DFT results

Q: What does optB86b-vdW give for a sheet of P₂WO₈ (space group P3̄m1) (2L)?
A: The ionization energy is 9.86 eV.

Q: What does HSEsol give for a (112̄0)-oriented surface of NaK₄At₅ (space group R3̄m) (5.0 Å slab)?
A: The ionization energy is 6.01 eV.

Task: estimate the TASK result for the (111) surface of Li2PtH6 (space group Fm-3m) (3.8 Å film).
Answer: ionization energy 6.67 eV

Task: estimate the GAM result for a (001)-oriented surface of rubidium titanium selenide RbTiSe₂ (space group C2/c) (11.0 Å slab).
Answer: ionization energy 3.87 eV

Q: What does hybrid DFT (HSE06) give for the (010) surface of GeS2 (space group Fdd2) (9.4 Å film)?
A: The ionization energy is 7.00 eV.

Q: What does DFT (LDA) give for a (100)-oriented surface of Ga₃PAs₂ (space group C2) (11.8 Å slab)?
A: The ionization energy is 5.22 eV.

Task: estimate the r2SCAN+D3(BJ) result for a neutral Se monovacancy (VSe) in a sheet of Mo₂SSeTe₂ (supercell size: 36 atoms) (remark: doubtful).
Answer: ionization energy 5.28 eV

Q: What does mBEEF give for a (100)-oriented surface of CoPTe (space group Pca2₁) (8.7 Å slab)?
A: The ionization energy is 5.01 eV.

Task: estimate the hybrid DFT (HSE06) result for the (001) surface of K2TlBr3 (space group Immm) (7.0 Å film).
Answer: ionization energy 5.43 eV

Q: What does DFT (PBEsol) give for a (100)-oriented surface of TlNa₂PS₄ (space group I4̄2m) (14.1 Å slab)?
A: The ionization energy is 5.67 eV.

Q: What does DFT (PBEsol) give for a (010)-oriented surface of Au₂SrSiSe₄ (space group I222) (7.7 Å slab)?
A: The ionization energy is 5.34 eV.

Q: What does hybrid DFT (HSE06) give for a (001)-oriented surface of potassium arsenide KAs (space group P2₁2₁2₁) (5.8 Å slab)?
A: The ionization energy is 2.28 eV.

Task: estimate the HSE12 result for a (001)-oriented surface of lead cadmium sulfide Pb₂CdS₃ (space group Cmcm) (5.8 Å slab).
Answer: ionization energy 5.14 eV

Q: What does r2SCAN+rVV10 give for a (101̄0)-oriented surface of copper platinum fluoride CuPtF₆ (space group R3̄) (7.2 Å slab)?
A: The ionization energy is 8.40 eV.

Q: What does hybrid DFT (HSE06) give for a (010)-oriented surface of lanthanum copper fluoride LaCu₂F₆ (space group C2/m) (6.1 Å slab)?
A: The ionization energy is 5.10 eV.

Q: What does DFT (LDA) give for the (100) surface of K2HOBr (space group P21/m) (12.6 Å film)?
A: The ionization energy is 4.76 eV.

Q: What does hybrid DFT (HSE06) give for a (112̄0)-oriented surface of calcium zirconium trioxide (space group R3c) (11.3 Å slab)?
A: The ionization energy is 6.89 eV.

Q: What does DFT (PBEsol) give for a (010)-oriented surface of lanthanum thallium telluride LaTl₅Te₄ (space group C2/m) (4.6 Å slab)?
A: The ionization energy is 4.72 eV.

Q: What does DFT (r2SCAN) give for the (100) surface of AgCu2PSe4 (space group I-42m) (5.7 Å film)?
A: The ionization energy is 5.36 eV.

Q: What does DFT (r2SCAN) give for a (101̄0)-oriented surface of InGeBr₃ (space group R3̄) (8.4 Å slab)?
A: The ionization energy is 5.72 eV.

Q: What does hybrid DFT (HSE06) give for a (101)-oriented surface of potassium thallium chloride KTlCl₄ (space group I4₁/a) (12.6 Å slab)?
A: The ionization energy is 8.12 eV.

Task: estimate the hybrid DFT (HSE06) result for a (010)-oriented surface of cadmium metastannate (space group P2₁/m) (8.1 Å slab).
Answer: ionization energy 6.66 eV

Task: estimate the AM05 result for Hg substituting for Cd in a sheet of CdI2 (1 in 16).
Answer: ionization energy 6.16 eV

Task: estimate the rev-vdW-DF2 result for a sheet of antimonselite (diantimony triselenide) (2L).
Answer: ionization energy 5.21 eV
As measured, Sb2Se3 (orthorhombic, Pbnm setting, Pnma) has an ionisation energy of 5.13 eV ((100) face, XPS valence band edge and secondary electron cut-off).

Task: estimate the HISS result for a sheet of rhodium bromide (space group C2/m) (3L).
Answer: ionization energy 7.68 eV

Task: estimate the DFT (LDA) result for a (001)-oriented surface of barium strontium sulfide Ba₂SrS₃ (space group Immm) (13.2 Å slab).
Answer: ionization energy 4.00 eV

Task: estimate the HSEsol result for a (110)-oriented surface of francium scandium indium chloride Fr₂ScInCl₆ (space group Fm3̄m) (7.7 Å slab).
Answer: ionization energy 6.89 eV

Task: estimate the HISS result for a (110)-oriented surface of cobalt phosphosulphide (space group Pmn2₁) (13.3 Å slab).
Answer: ionization energy 5.95 eV

Q: What does DFT (r2SCAN) give for a (110)-oriented surface of tetragonal AISe (6.4 Å slab)?
A: The ionization energy is 5.90 eV.

Task: estimate the DFT (LDA) result for a (100)-oriented surface of yttrium indium selenide YInSe₃ (space group P2₁/m) (13.9 Å slab).
Answer: ionization energy 5.83 eV

Task: estimate the DFT (r2SCAN) result for a (112̄0)-oriented surface of LiRbTeCl₆ (space group P312) (9.9 Å slab).
Answer: ionization energy 6.71 eV

Task: estimate the sX-LDA result for a (001) film of rubidium silver sulfide RbAgS₃ (≈10-Å-thick layer with the outermost S substituted by Se, indices in the ordered crystal's lattice basis).
Answer: ionization energy 5.31 eV